germanium disulphide [I4̄2d] by PBEsol on HSE06 bands with spin–orbit coupling -> 300 K ab-plane hole mobility μ_h 27.00 cm²/(V s), hole mobility parallel to c at T = 300 K 40.05 cm²/(V s), μ_p (∥ stress, 300 K) 27.00 cm²/(V s), mean hole mobility transverse to the applied stress at 300 K 33.53 cm²/(V s)
MgNOSc [P4/mmm] by PBEsol on HSE06 bands with spin–orbit coupling (remark: doubtful) -> 300 K ab-plane hole mobility μ_h 435.3 cm²/(V s), hole mobility parallel to c at T = 300 K 38.26 cm²/(V s), μ_p (∥ stress, 300 K) 38.26 cm²/(V s), mean hole mobility transverse to the applied stress at 300 K 435.3 cm²/(V s)
MgSe₂Sr [R3̄m] by PBEsol on HSE06 bands with spin–orbit coupling -> 300 K ab-plane hole mobility μ_h 27.67 cm²/(V s), hole mobility parallel to c at T = 300 K 63.61 cm²/(V s), ⟨μ_h⟩ in the strained plane (300 K) 27.67 cm²/(V s), out-of-plane hole mobility at 300 K (normal to the strain plane) 63.61 cm²/(V s)
Si5Ge [I-4m2] by PBEsol on HSE06 bands with spin–orbit coupling -> 300 K ab-plane hole mobility μ_h 970.0 cm²/(V s)
InN₃Sc₂ [P3̄m1] by PBEsol on HSE06 bands with spin–orbit coupling -> 300 K ab-plane hole mobility μ_h 274.5 cm²/(V s), hole mobility parallel to c at T = 300 K 112.5 cm²/(V s), ⟨μ_h⟩ in the strained plane (300 K) 274.5 cm²/(V s), out-of-plane hole mobility at 300 K (normal to the strain plane) 112.5 cm²/(V s)
indium(II) oxide [I4/mmm] by PBEsol on HSE06 bands with spin–orbit coupling -> 300 K ab-plane hole mobility μ_h 8.329 cm²/(V s), hole mobility parallel to c at T = 300 K 234.3 cm²/(V s), ⟨μ_h⟩ in the strained plane (300 K) 8.329 cm²/(V s), out-of-plane hole mobility at 300 K (normal to the strain plane) 234.3 cm²/(V s)
MgS₂Zn [R3m] by PBEsol on HSE06 bands with spin–orbit coupling (remark: doubtful) -> 300 K ab-plane hole mobility μ_h 26.98 cm²/(V s), hole mobility parallel to c at T = 300 K 8.803 cm²/(V s), ⟨μ_h⟩ in the strained plane (300 K) 26.98 cm²/(V s), out-of-plane hole mobility at 300 K (normal to the strain plane) 8.803 cm²/(V s)
Al₂PSb [P3m1] by PBEsol on HSE06 bands with spin–orbit coupling -> 300 K ab-plane hole mobility μ_h 795.0 cm²/(V s), hole mobility parallel to c at T = 300 K 128.5 cm²/(V s), ⟨μ_h⟩ in the strained plane (300 K) 795.0 cm²/(V s), out-of-plane hole mobility at 300 K (normal to the strain plane) 128.5 cm²/(V s)
GaAl2BN4 [I-4] by PBEsol on HSE06 bands with spin–orbit coupling -> 300 K ab-plane hole mobility μ_h 73.69 cm²/(V s), hole mobility parallel to c at T = 300 K 75.01 cm²/(V s), ⟨μ_h⟩ in the strained plane (300 K) 73.69 cm²/(V s), out-of-plane hole mobility at 300 K (normal to the strain plane) 75.01 cm²/(V s)
AlIn₂N₃ [P3̄m1] by PBEsol on HSE06 bands with spin–orbit coupling -> 300 K ab-plane hole mobility μ_h 51.44 cm²/(V s), hole mobility parallel to c at T = 300 K 107.7 cm²/(V s), ⟨μ_h⟩ in the strained plane (300 K) 51.44 cm²/(V s), out-of-plane hole mobility at 300 K (normal to the strain plane) 107.7 cm²/(V s)
HfMgN₂ [R3̄m] by PBEsol on HSE06 bands with spin–orbit coupling -> 300 K ab-plane hole mobility μ_h 128.2 cm²/(V s), hole mobility parallel to c at T = 300 K 53.28 cm²/(V s), μ_p (∥ stress, 300 K) 53.28 cm²/(V s), mean hole mobility transverse to the applied stress at 300 K 128.2 cm²/(V s)
AlInSb₂ [P4̄m2] by PBEsol on HSE06 bands with spin–orbit coupling -> 300 K ab-plane hole mobility μ_h 685.8 cm²/(V s), hole mobility parallel to c at T = 300 K 508.3 cm²/(V s), ⟨μ_h⟩ in the strained plane (300 K) 685.8 cm²/(V s), out-of-plane hole mobility at 300 K (normal to the strain plane) 508.3 cm²/(V s) [observed: Al0.5In0.5Sb (alloy, F-43m): hole mobility = 80 cm²/(V s) (298 K)]
tetragonal silicon(IV) sulfide by PBEsol on HSE06 bands with spin–orbit coupling -> 300 K ab-plane hole mobility μ_h 23.29 cm²/(V s), hole mobility parallel to c at T = 300 K 22.89 cm²/(V s), μ_p (∥ stress, 300 K) 23.29 cm²/(V s), mean hole mobility transverse to the applied stress at 300 K 23.09 cm²/(V s)
Hf2N2S [P-3m1] by PBEsol on HSE06 bands with spin–orbit coupling -> 300 K ab-plane hole mobility μ_h 142.8 cm²/(V s), hole mobility parallel to c at T = 300 K 206.8 cm²/(V s), μ_p (∥ stress, 300 K) 206.8 cm²/(V s), mean hole mobility transverse to the applied stress at 300 K 142.8 cm²/(V s)
STeW [P3̄m1] by PBEsol on HSE06 bands with spin–orbit coupling -> 300 K ab-plane hole mobility μ_h 186.8 cm²/(V s), hole mobility parallel to c at T = 300 K 5.918 cm²/(V s), ⟨μ_h⟩ in the strained plane (300 K) 186.8 cm²/(V s), out-of-plane hole mobility at 300 K (normal to the strain plane) 5.918 cm²/(V s)
3R-MoSe2 [R3m] by PBEsol on HSE06 bands with spin–orbit coupling -> 300 K ab-plane hole mobility μ_h 226.0 cm²/(V s), ⟨μ_h⟩ in the strained plane (300 K) 226.0 cm²/(V s)
AlGaN₂ [R3m] by PBEsol on HSE06 bands with spin–orbit coupling -> 300 K ab-plane hole mobility μ_h 89.87 cm²/(V s), hole mobility parallel to c at T = 300 K 16.90 cm²/(V s), μ_p (∥ stress, 300 K) 89.87 cm²/(V s), mean hole mobility transverse to the applied stress at 300 K 53.39 cm²/(V s) [observed: Al0.5Ga0.5N (alloy, wurtzite, P63mc): hole mobility = 2.7 cm²/(V s) (film, 2.2e+17 carriers per cm³, p-type, Mg-doped, on AlN/sapphire template)]
stannous sulfide [P3m1] by PBEsol on HSE06 bands with spin–orbit coupling -> 300 K ab-plane hole mobility μ_h 28.88 cm²/(V s), hole mobility parallel to c at T = 300 K 117.2 cm²/(V s), ⟨μ_h⟩ in the strained plane (300 K) 28.88 cm²/(V s), out-of-plane hole mobility at 300 K (normal to the strain plane) 117.2 cm²/(V s) [observed: SnS (Pnma): hole mobility = 15 cm²/(V s) (single crystal, 5e+18 carriers per cm³, along c, 300 K, p-type, approximate), hole mobility = 90 cm²/(V s) (295 K); SnS (orthorhombic, Pnma): hole mobility = 90 cm²/(V s) (single crystal, in the basal plane, 298 K, approximate)]
BGaP₂ [P3m1] by PBEsol on HSE06 bands with spin–orbit coupling -> 300 K ab-plane hole mobility μ_h 803.3 cm²/(V s), hole mobility parallel to c at T = 300 K 416.1 cm²/(V s), ⟨μ_h⟩ in the strained plane (300 K) 609.7 cm²/(V s), out-of-plane hole mobility at 300 K (normal to the strain plane) 803.3 cm²/(V s)
AlAsGa₂P₂ [P3m1] by PBEsol on HSE06 bands with spin–orbit coupling -> 300 K ab-plane hole mobility μ_h 324.7 cm²/(V s), hole mobility parallel to c at T = 300 K 111.1 cm²/(V s), ⟨μ_h⟩ in the strained plane (300 K) 324.7 cm²/(V s), out-of-plane hole mobility at 300 K (normal to the strain plane) 111.1 cm²/(V s)
Al₂GaInN₄ [P4̄2m] by PBEsol on HSE06 bands with spin–orbit coupling -> 300 K ab-plane hole mobility μ_h 48.98 cm²/(V s), hole mobility parallel to c at T = 300 K 43.80 cm²/(V s), ⟨μ_h⟩ in the strained plane (300 K) 48.98 cm²/(V s), out-of-plane hole mobility at 300 K (normal to the strain plane) 43.80 cm²/(V s)
InGa2P2As [I-4m2] by PBEsol on HSE06 bands with spin–orbit coupling -> 300 K ab-plane hole mobility μ_h 362.8 cm²/(V s), hole mobility parallel to c at T = 300 K 260.4 cm²/(V s), ⟨μ_h⟩ in the strained plane (300 K) 362.8 cm²/(V s), out-of-plane hole mobility at 300 K (normal to the strain plane) 260.4 cm²/(V s)
WMoS4 [P-6m2] by PBEsol on HSE06 bands with spin–orbit coupling -> 300 K ab-plane hole mobility μ_h 699.5 cm²/(V s), hole mobility parallel to c at T = 300 K 409.7 cm²/(V s), ⟨μ_h⟩ in the strained plane (300 K) 699.5 cm²/(V s), out-of-plane hole mobility at 300 K (normal to the strain plane) 409.7 cm²/(V s)
GeSi₆Sn [P4̄2m] by PBEsol on HSE06 bands with spin–orbit coupling (remark: doubtful) -> 300 K ab-plane hole mobility μ_h 2272 cm²/(V s), hole mobility parallel to c at T = 300 K 1970 cm²/(V s), ⟨μ_h⟩ in the strained plane (300 K) 2272 cm²/(V s), out-of-plane hole mobility at 300 K (normal to the strain plane) 1970 cm²/(V s)